Simulation summary

ordered Cd2SnS1.5Se1.5 (space group Cm); PBEsol (remark: without LO-TO splitting); top optical phonon 225 cm-1
ordered HgS0.5Se0.5 (space group P3m1); PET-MAD-S 1.6 (machine-learned potential) (remark: without LO-TO splitting); top optical phonon 238 cm-1
β-indium(II) selenide (space group P63/mmc), at a pressure of 0.5 GPa; LDA (remark: without LO-TO splitting); top optical phonon 237 cm-1; vs measured: InSe (P63/mmc) at ambient pressure: highest zone-centre phonon = 227 cm⁻¹ (micro-Raman at room temperature)
AgSbSr2 (space group Fm-3m); WC (remark: without LO-TO splitting); top optical phonon 119 cm-1
C3In3Lu (space group P63/mmc); r²SCAN (remark: without LO-TO splitting); top optical phonon 619 cm-1
C9H8BrNS (space group P-1); rVV10 (remark: without LO-TO splitting); top optical phonon 3114 cm-1
CuSb3Sn2 (space group Cc); PET-OMat-S (machine-learned potential) (remark: without LO-TO splitting); top optical phonon 194 cm-1
AuGa2NiZn4 (space group P4/mmm); SevenNet-l3i5 (machine-learned potential) (remark: without LO-TO splitting); top optical phonon 221 cm-1
ordered Hg0.5Zn0.5S0.5Se0.5 (space group R3m); PET-MAD-S 1.6+D3(BJ) (machine-learned potential) (remark: without LO-TO splitting); top optical phonon 275 cm-1
Ru7V (space group P-6m2); SevenNet-l3i5 (machine-learned potential) (remark: without LO-TO splitting); top optical phonon 235 cm-1
Ag3Pt5 (space group R-3m); MACE-MPA-0 (machine-learned potential) (remark: without LO-TO splitting); top optical phonon 201 cm-1
AuCaIn3 (space group I4mm); PBEsol (remark: without LO-TO splitting); top optical phonon 181 cm-1
Ir2NpSi2 (space group P4/nmm), ε_[001] = +2.25%, uniaxial; PET-OMat-S (machine-learned potential) (remark: not the ground state; without LO-TO splitting); top optical phonon 418 cm-1
PdNi2CuIn6 (space group Pm); SevenNet-0 (machine-learned potential) (remark: without LO-TO splitting); top optical phonon 187 cm-1
Mn5P3 (space group I4/mcm); MACE-MPA-0 (machine-learned potential) (remark: without LO-TO splitting); top optical phonon 397 cm-1
AsIn5N4 (space group R3m); MACE-MPA-0 (machine-learned potential) (remark: without LO-TO splitting); top optical phonon 534 cm-1
SrRhH6 (space group R-3m); PBEsol (remark: without LO-TO splitting); top optical phonon 1914 cm-1
Se4TiZn2 (space group I-42m); SevenNet-0 (machine-learned potential) (remark: without LO-TO splitting); top optical phonon 309 cm-1
Ba4Ga (space group I4/m); HSE06 (remark: without LO-TO splitting); top optical phonon 103 cm-1
ordered Fe2CoSn0.25Ge0.75 (space group P-43m); SevenNet-l3i5 (machine-learned potential) (remark: without LO-TO splitting); top optical phonon 255 cm-1
Ag2ZnGeSe2Te2 (space group C2); PET-OMat-S (machine-learned potential) (remark: without LO-TO splitting); top optical phonon 233 cm-1
ordered Hg0.75Zn0.25Se0.75Te0.25 (space group Pm); Stillinger-Weber (force field) (remark: without LO-TO splitting); top optical phonon 296 cm-1
Bi4P4Se8TeS3 (space group Pm); PET-MAD-S 1.6+D3(BJ) (machine-learned potential) (remark: without LO-TO splitting); top optical phonon 452 cm-1
HgIn4S3 (space group P2/c); PET-MAD-S 1.6 (machine-learned potential) (remark: without LO-TO splitting); top optical phonon 191 cm-1
hafnium germanate (space group P21/c); MACE-MPA-0 (machine-learned potential) (remark: without LO-TO splitting); top optical phonon 759 cm-1
C7H9NO2S (space group P1), at a pressure of 2 GPa; rVV10 (remark: doubtful: the cell isn't fully relaxed; without LO-TO splitting); top optical phonon 3399 cm-1
MnFe6Pd (space group Pmm2); PET-OMat-S (machine-learned potential) (remark: without LO-TO splitting); top optical phonon 290 cm-1
Si4Se5S (space group C2/m); MACE-MPA-0 (machine-learned potential) (remark: doubtful: it relaxed to a cell whose proportions differ from the given one's by over 8%; without LO-TO splitting); top optical phonon 346 cm-1
HgNi2Ta (space group P4/mmm); HSE06 (remark: without LO-TO splitting); top optical phonon 230 cm-1
HfRh4SiZn2 (space group P4/mmm); HSE06 (remark: without LO-TO splitting); top optical phonon 295 cm-1
Cu2InSn (space group Amm2); PET-OMat-S (machine-learned potential) (remark: without LO-TO splitting); top optical phonon 186 cm-1
O2PbV (space group R-3m); MACE-MPA-0 (machine-learned potential) (remark: without LO-TO splitting); top optical phonon 403 cm-1